Calculated properties

## NiAuAg6In4 [Cm, No. 8], +1% biaxial strain parallel to (010)
PET-OMAD-S (machine-learned potential) results
volume: 17.8 Å³/atom

## Cd2PCl [R-3m]
GGA-PBE results
volume: 23.1 Å³/atom

## hexagonal Mg2Ni [P6222], -2.4% biaxial strain in the (10-10) plane
PET-OMAD-S (machine-learned potential) results
volume: 16.1 Å³/atom
expt.: unstrained Mg2Ni (P6222): volume 17.17 Å³/atom (diffraction)

## ordered In0.5Ga0.5Sb [P63mc, No. 186], at 2 GPa
PET-OMat-S (machine-learned potential) results
volume: 29.1 Å³/atom